Calculated properties

When a film with its surfaces parallel to the (110) planes of Ta$_3$Nb$_4$Rh (about 9 Å thick, with Mo for the outermost Nb) is calculated with hybrid DFT (HSE06), the calculated energy gap is 0.00 eV. We ran DFT (PBEsol) on a (110)-oriented surface of TiNiAg [No. 107] (11.2 Å film) and found that its average DOS within approximately ±0.2 eV of the Fermi level is 0.630 states/eV per atom. When a (11-20)-oriented surface of Pb$_3$Se$_2$Te [No. 164] (6.6 Å film) is calculated with DFT (r2SCAN), the γ$_{surf}$ is 0.54 J m-2. When indium on the vanadium site in CaV$_2$O$_5$ [No. 59] (1 in 8) is calculated with hybrid DFT (HSE06) (remark: not the ground state; doubtful: it includes the strain energy of another functional's geometry), the substitution energy is 4.82 eV. We ran r2SCAN+rVV10 on a neutral fluorine monovacancy (next to 2 Ca, 8 F, 1 La and 1 Na) in NaCaLaF$_6$ [No. 143] (27-atom cell, from the pure elements) and found that its E$_{form}$ is 6.94 eV. We ran DFT (r2SCAN) on antimony on the selenium site in MgAl$_2$Se$_4$ [No. 121] (1 in 20) and found that its net spin magnetic moment per cell is 1 μ_B and its highest spin moment of any atom is 0.348 μ_B. We ran DFT (r2SCAN) on lanthanum on the yttrium site in YRh$_2$PtB [No. 10] (1 in 6) and found that its average DOS within approximately ±0.4 eV of the Fermi level is 0.140 states/eV per atom. We ran BEEF-vdW on a neutral tellurium monovacancy in Pd$_5$Ag$_2$Te [No. 107] (32-atom cell) and found that its average DOS within approximately ±0.4 eV of the Fermi level is 0.544 states/eV per atom. We ran DFT (PBEsol) on YRuO3 [Pnma] and found that its average DOS within approximately ±0.4 eV of the Fermi level is 0.576 states/eV per atom, its near-E$_F$ spin polarization is -31.01 %, its G$_{VRH}$ is 67.96 GPa, its E$_{VRH}$ is 183.9 GPa, its highest spin moment of any atom is 0.586 μ_B and its ν (Hill average) is 0.353. Experiment gives YRuO3 (Pnma) an ordered moment of 0.33 μB (for Ru, 1.7 K, neutron powder diffraction). We ran DFT (r2SCAN) on Mg$_4$Cd$_4$S$_2$AsTe$_5$ [No. 3] (middle pair) and found that its net spin magnetic moment per cell is 2 μ_B, its highest spin moment of any atom is 0.421 μ_B and its pair interaction energy (negative = attractive) is 0.000 eV. When a neutral cadmium monovacancy in CdHg$_3$Se$_3$Te [No. 160] (32-atom cell) is calculated with r2SCAN+D3(BJ), the calculated HOMO-LUMO gap is 0.000 eV. When Ni$_3$AuIn$_8$ [No. 72] is calculated with DFT (PBEsol), the E$_f$ is -0.15 eV atom⁻¹. We ran DFT (r2SCAN) on a neutral ruthenium monovacancy in SrLaRu$_2$Ge$_2$ [No. 99] (24-atom cell) and found that its average DOS within approximately ±0.4 eV of the Fermi level is 0.640 states/eV per atom. We ran hybrid DFT (HSE06) on a (11-20)-oriented surface of Ti$_3$WAl$_2$C$_2$ [No. 156] (4.5 Å film) and found that its WF is 3.79 eV. We ran MACE-MPA-0 (machine-learned potential) on cabriite (Pd$_2$CuSn) and found that its V/N is 16.0 Å³ per atom. We ran DFT (PBEsol) on the (110) surface of NbV4W5 [P4/mmm] (4.4 Å film) and found that its WF is 4.71 eV.